Al substituting for Si (next to 1 Si and 3 Sn) in Sn3Si2 (Cm) (1 in 12) was studied in DFT-r2SCAN, where its cell parameter a equals 7.473 angstrom, its unit-cell parameter b equals 21.81 angstrom, its lattice constant c equals 4.273 angstrom, its average distance from the impurity site to the 4 nearest atoms equals 2.601 angstrom and its ΔV_atom/V_atom equals 0.543 %. Ta substituting for Hf (site 1 of 2) in Hf2ZrVSe8 (P2/m) (1 in 4) was studied in rVV10, where its cell parameter a equals 6.447 angstrom, its unit-cell parameter b equals 3.721 angstrom, its lattice constant c equals 12.30 angstrom, its average distance from the impurity site to the 6 nearest atoms equals 2.650 angstrom and its ΔV_atom/V_atom equals -0.152 %. tetraberyllium boride (Be4B) (P4/nmm, #129) was studied in DFT-r2SCAN, where its cell parameter a equals 3.344 angstrom and its lattice constant c equals 7.024 angstrom. Experimentally, Be4B (P4/nmm) has a = 3.369, c = 7.05 Å (diffraction). A N dopant on a S site (site 4 of 4) in ordered In1.5Ga0.5S2Te (Cm, #8) (1 in 12) was studied in DFT-r2SCAN, where its cell parameter a equals 13.74 angstrom, its unit-cell parameter b equals 3.968 angstrom, its lattice constant c equals 11.92 angstrom, its average distance from the impurity site to the 2 nearest atoms equals 1.894 angstrom and its ΔV_atom/V_atom equals -1.431 %. A Mg dopant on a Ti site in ilmenite nickel titanium oxide (R-3, #148) (1 in 8) was studied in DFT-r2SCAN, where its cell parameter a equals 5.020 angstrom, its lattice constant c equals 13.62 angstrom, its average distance from the impurity site to the 6 nearest atoms equals 2.089 angstrom and its ΔV_atom/V_atom equals -1.123 %. CaInB2O6 (R-3) was studied in DFT-r2SCAN, where its cell parameter a equals 4.914 angstrom and its lattice constant c equals 16.55 angstrom. Within r²SCAN+rVV10, WSnS2Te2 (Cm) is found to have a cell parameter a of 13.16 angstrom, a unit-cell parameter b of 3.416 angstrom, a lattice constant c of 6.862 angstrom, a density ρ of 6.859 g/cc, an average distance from each atom to its closest neighbor of 2.550 angstrom and an interaxial angle β in the conventional cell of 102.6 degrees. An In dopant on an Al site (8-fold site) in Al2Co2HfIr2Mn (P-4m2, #115) (1 in 8) was studied in DFT-PBEsol, where its cell parameter a equals 4.224 angstrom, its lattice constant c equals 6.128 angstrom, its average distance from the impurity site to the 8 nearest atoms equals 2.628 angstrom and its ΔV_atom/V_atom equals 1.586 %. C15 HfFe2 (Fd-3m) was studied in DFT-r2SCAN, where its cell parameter a equals 7.029 angstrom. As measured, HfFe2 (Fd-3m) has a = 7.02 Å. Within DFT-r2SCAN, a Pb dopant on a Li site in zinc-blende lithium chloride (1 in 27) is found to have a cell parameter a of 5.532 angstrom, an average distance from the impurity site to the 4 nearest atoms of 2.910 angstrom and a ΔV_atom/V_atom of 3.614 %. Pd12Sc3Zr (P4/mmm, #123) was studied in DFT-r2SCAN, where its cell parameter a equals 3.980 angstrom and its lattice constant c equals 15.92 angstrom. Within DFT-r2SCAN, a Pb dopant on an In site in Hf3InN (Cmcm, #63) (1 in 6) is found to have a cell parameter a of 3.335 angstrom, a unit-cell parameter b of 11.79 angstrom, a lattice constant c of 9.031 angstrom, an average distance from the impurity site to the 11 nearest atoms of 3.107 angstrom and a ΔV_atom/V_atom of 0.328 %. A B dopant on a C site in CLaRu2Zn2 (P4/mmm, #123) (1 in 4) was studied in DFT-r2SCAN, where its cell parameter a equals 4.140 angstrom, its lattice constant c equals 5.598 angstrom, its average distance from the impurity site to the 4 nearest atoms equals 2.126 angstrom and its ΔV_atom/V_atom equals 0.920 %. A Pb dopant on an Al site (next to 8 Al, 2 Mo and 2 Nb) in Al9MoNbTa (Fmm2, #42) (1 in 27) was studied in DFT-r2SCAN, where its cell parameter a equals 5.438 angstrom, its unit-cell parameter b equals 8.507 angstrom, its lattice constant c equals 16.30 angstrom, its average distance from the impurity site to the 12 nearest atoms equals 2.899 angstrom and its ΔV_atom/V_atom equals 1.889 %. ordered Zn0.25Cd0.75Se (P-43m, #215) was studied in DFT-r2SCAN, where its cell parameter a equals 6.022 angstrom. Within DFT-r2SCAN, In2Au4SbBi (I4/mmm) is found to have a cell parameter a of 5.743 angstrom and a lattice constant c of 11.52 angstrom.